{"formula": "CuHgSBr", "sg": "Pmma", "xc": "DFT-PBE", "unit cell dimension a [Å]": 10.12, "cell parameter along the b axis [Å]": 4.118, "cell length c [Å]": 9.644, "expt.": "a = 10.009, b = 4.138, c = 9.184 Å (diffraction, on the paper's own axes)"}
{"formula": "Ta2GeSi3", "sg": "Amm2", "case": "(010) surface, 9.3 Å film", "xc": "DFT-PBEsol", "work function [eV]": 4.21}
{"formula": "thorium iridium boride (ThIr₃B₂)", "sg": "P6/mmm, hexagonal", "xc": "PET-MAD-S 1.6 (machine-learned potential)", "atomic volume [Å³ per atom]": 13.9, "expt.": "volume = 13.84 Å³/atom (diffraction)"}
{"formula": "intermetallic TaW₂Mo", "sg": "C2/c, monoclinic", "case": "(001) face, 6.8 Å thick film", "xc": "WC", "N(E) within ~0.2 eV of E_F [states/eV per atom]": 0.947}
{"formula": "diamond cubic silicon", "sg": "Fd3̄m, cubic", "case": "(111) face, hydrogen-terminated film, 6.3 Å thick", "xc": "DFT-PBEsol", "electron affinity [eV]": 3.58}
{"formula": "Sn₂BiSb₃Te₈", "sg": "Pm, monoclinic", "case": "ultrathin sheet, layer count 1", "xc": "rev-vdW-DF2", "calculated bandgap energy [eV]": 0.66}
{"formula": "titanium aluminum gallium oxide (TiAl₂GaO₆)", "sg": "R3, rhombohedral", "xc": "SevenNet-l3i5 (machine-learned potential)", "formation enthalpy [eV atom⁻¹]": -2.61}
{"formula": "SrZn2N2", "sg": "P2/m", "case": "(110) surface, 5.1 Å film", "xc": "r2SCAN+D3(BJ)", "calculated bandgap energy [eV]": 0.00, "expt.": "bulk SrZn2N2 (P-3m1): band gap = 1.6 eV (powder)"}
{"formula": "intermetallic CoNi₄Al₅", "sg": "P4/m, tetragonal", "case": "(110) face, 9.1 Å thick film", "xc": "DFT-PBE", "surface energy γ [J m-2]": 2.07}
{"formula": "Lu2Pd2Pb", "sg": "P4/mbm", "case": "(100) surface, 11.5 Å film", "xc": "DFT (r2SCAN)", "work function [eV]": 3.23}
{"formula": "ordered Mg₀.₅Cd₀.₅O", "sg": "P4/mmm, tetragonal", "xc": "MACE-MPA-0 (machine-learned potential)", "highest Γ-point phonon frequency of the simulation cell [1/cm]": 473.9, "ΔH_mix relative to CdO (Fm3̄m) and MgO (Fm3̄m) [meV/atom]": 135.3}
{"formula": "rock-salt CaO", "sg": "Fm-3m", "case": "(110) surface, 5.1 Å film", "xc": "HSE06@PBE", "calculated smallest direct gap [eV]": 2.840, "expt.": "bulk CaO (NaCl type, Fm-3m): smallest direct gap = 6.88 eV (single crystal, 2 K, direct gap at X point)"}
{"formula": "intermetallic Rh₂NiPtPb₈", "sg": "P422, tetragonal", "xc": "DFT-PBE", "compression modulus [GPa]": 75}
{"formula": "GeSi4", "sg": "C2/m", "case": "neutral Ge-on-Si antisite (site 1 of 4), 30-atom cell, Si-rich", "xc": "DFT (LDA)", "remark": "doubtful: it includes the strain energy of another functional's geometry", "energy of formation [eV]": -0.10}
{"formula": "chromium(II) orthosilicate", "sg": "Fdd2, orthorhombic", "case": "B dopant on a Si site, sublattice concentration 1/4", "xc": "DFT-PBE", "unit cell dimension a [Å]": 5.645, "cell parameter along the b axis [Å]": 11.03, "cell length c [Å]": 9.585, "mean distance between the dopant and its 4 nearest neighbours [Å]": 1.511, "lattice volume change on a per-atom basis [%]": -5.622}
{"formula": "SnGeBi4Se8", "sg": "Cm", "case": "sheet, 1 layer", "xc": "r2SCAN+D3(BJ)", "average nearest-neighbor distance [Å]": 2.816, "vertical distance between the top and bottom atoms [Å]": 10.88, "unit cell dimension a [Å]": 4.084, "cell parameter along the b axis [Å]": 7.073}
{"formula": "wurtzite InN", "sg": "P63mc", "case": "(10-10) surface, 6.1 Å film", "xc": "HSEsol", "VBM depth below vacuum [eV]": 5.82}
{"formula": "manganese gallium selenide", "sg": "I4̄2m, tetragonal", "case": "neutral H interstitial defect, 28-atom supercell, referenced to the pure elements", "xc": "PET-OMat-S (machine-learned potential)", "energy of formation [eV]": 0.71}
{"formula": "intermetallic NaBi", "case": "(110) slab, t_film ≈ 12 Å, surface ∥ parent {100}_cubic, outermost Na → Cd", "xc": "DFT (r2SCAN)", "calculated bandgap energy [eV]": 0.00}
{"formula": "BiCrS₂Br₂", "sg": "Pmm2, orthorhombic", "case": "ultrathin sheet, 2-layer slab", "xc": "rev-vdW-DF2", "remark": "doubtful", "work function [eV]": 6.32}
{"formula": "Ta2GaAl", "sg": "Pmmm", "case": "(110) surface, 11.6 Å film", "xc": "DFT (r2SCAN)", "N(E) within ~0.2 eV of E_F [states/eV per atom]": 0.475}
{"formula": "vanadium cobalt silicide (VCoSi)", "sg": "F4̄3m, cubic", "xc": "DFT (r2SCAN)", "remark": "without LO-TO splitting", "highest optical phonon frequency at Γ [1/cm]": 373}
{"formula": "zinc-blende GaN", "sg": "F-43m", "case": "Se substituting for N, 1 in 16", "xc": "DFT-PBE", "remark": "doubtful", "energy of substitution [eV]": 2.61}
{"formula": "VTaO4", "sg": "I41md", "xc": "DFT-PBEsol", "net spin moment [Bohr magnetons per atom]": 0.33}